DFT results

DFT-PBE run on Ga1 Li2 Mg1 (space group Fm3̄m) finished: volume per atom = 17 Å³ per atom
DFT-r2SCAN run on Hf1 I1 K1 O6 (space group P4/nmm) finished: volume per atom = 14 Å³ per atom
DFT-PBE run on BaPtTeO6 (space group P312) finished: volume per atom = 16 Å³ per atom
DFT-r2SCAN run on Mo2Be3Si (space group P63/mmc) finished: volume per atom = 11 Å³ per atom
DFT-r2SCAN run on Sc₂S₃ (scandium sesquisulfide) (space group Immm) finished: volume per atom = 22 Å³ per atom
DFT-r2SCAN run on NaLu2NF4 (space group C2/c) finished: volume per atom = 14 Å³ per atom
r2SCAN+rVV10 run on As1 Li5 Te1 (space group P6₃/mmc) finished: volume per atom = 19 Å³ per atom
DFT-r2SCAN run on Ag1 F11 Pd1 Zr2 (space group C2/m) finished: volume per atom = 16 Å³ per atom [lab value: volume 15.31 Å³/atom (diffraction)]